Simulation summary

carrollite (Co2CuS4) by r2SCAN+rVV10 => magnetic moment 0.00 μ_B/atom
EuMgPtSn (space group F-43m, no. 216) by DFT-PBE => formation enthalpy -0.56 eV/atom
NaBaP (space group P-62m) by hybrid DFT (HSE06) => mean atomic volume 28.3 Å3/atom; vs experimental value: volume = 28.37 Å³/atom (diffraction)
CuGaTe4Zn2 (space group Pmn21, no. 31) by DFT (r2SCAN) => magnetic moment 0.00 μ_B/atom
Cl10Ni3Pd2 (space group C2/m, no. 12) by r2SCAN+U => magnetic moment 0.00 μ_B/atom
PdRb4Sn4 (space group C2/c, no. 15) by DFT-PBE => mean atomic volume 39.9 Å3/atom
Y5NiGa2 (space group Fmmm) by DFT (r2SCAN) => formation enthalpy -0.47 eV/atom
Cl4CrI2W (space group P-1, no. 2) by r2SCAN with spin-orbit coupling in second variation => r2SCAN orbital moment on the atom with the largest magnetic moment 0.010 Bohr magnetons